Within r2SCAN meta-GGA, NbO4Rh [I41md, #109] is found to have a ΔE_f of -2.07 eV per atom.

Within r2SCAN+D4, MoS4Se4W3 [P-6m2, #187] is found to have an electron effective mass of 0.44 mₑ.

nickeline (nickel monoarsenide) was studied in r2SCAN meta-GGA, where its volume per atom equals 14.1 Å^3/atom. As measured, it has a volume of 14.07 Å³/atom (diffraction).

CuRhZr4 [P4/mmm, #123] was studied in r2SCAN meta-GGA, where its volume per atom equals 19.4 Å^3/atom.

Within r2SCAN+rVV10, Ag3IrNb2S6 [R-3m] (remark: or more) is found to have a maximum eigenvalue of the hole effective-mass tensor of 50 mₑ.

Cl2CsInS [Pnma, #62] was studied in r2SCAN+rVV10, where its D_calc equals 3.78 g/cc, its decomposition energy (negative if stable) equals 42 meV per atom and its cohesive energy E_c equals 3.42 eV per atom.

Within r2SCAN meta-GGA, Cs2Pb2Si4O11 [P1] is found to have a magnetic moment per atom of 0.00 μB per atom.

Br5InSn2 [I4/mcm, #140] was studied in r2SCAN+rVV10, where its electron effective mass equals 0.46 mₑ.